C6H4BO2Br (C2/c): theory against experiment

Volume. Calculations give 12.2 Å³/atom with HSE06+D3, 11.57 Å³/atom with rVV10, 12.67 Å³/atom with DFT (r2SCAN), 11.27 Å³/atom with PET-OMAD-S+D3(BJ) (machine-learned potential), 11.46 Å³/atom with r2SCAN+rVV10 and 11.68 Å³/atom with r2SCAN+D3(BJ). Experiment gives 12.09 Å³/atom (120 K, diffraction).